CaHfTeO6 [P-31c]
functional: r²SCAN
theoretical VBM–CBM gap: 3.84 eV

Cs2Cu2ThTe4 [C2/m]
functional: HSE
theoretical VBM–CBM gap: 1.04 eV

Rb2Ni3S4 [Fmmm]
functional: r²SCAN
theoretical VBM–CBM gap: 1.02 eV

RbAuSe2 [P4/mbm]
functional: HSE
theoretical VBM–CBM gap: 1.77 eV

AlPS4 [P-1]
functional: HSE
theoretical VBM–CBM gap: 3.42 eV

wurtzite-derived ZnSiN2
functional: GW (G₀W₀@r2SCAN)
theoretical VBM–CBM gap: 5.23 eV

Fr3TcO4 [Pmn21]
functional: HSE
theoretical VBM–CBM gap: 1.52 eV

ZrO2 [Pbca]
functional: HSE
theoretical VBM–CBM gap: 5.44 eV
observed: ZrO2 (phase not stated): band gap 5.8 eV

AgAl4Se7 [Pmn2_1]
functional: HSE
theoretical VBM–CBM gap: 0.36 eV

BaTiSe3 [C222_1]
functional: HSE
theoretical VBM–CBM gap: 0.00 eV
observed: BaTiSe3 (P31c): band gap 0.2 eV (lowest absorption edge in polarised infrared transmission)

Li6SnI8 [Fm-3m]
functional: HSE
theoretical VBM–CBM gap: 3.08 eV

BaCaGe [Pnma]
functional: HSE
theoretical VBM–CBM gap: 0.67 eV